First-principles data

Task: estimate the r²SCAN result for coesite (SiO2) [C2/c, monoclinic].
Answer: volume 11 Å^3/atom
Experiment gives it a volume of 11.39 Å³/atom (diffraction).

Q: What does GGA-PBEsol give for alpha-TiPt (remark: without LO-TO splitting)?
A: The top zone-centre optical mode is 258 cm^-1.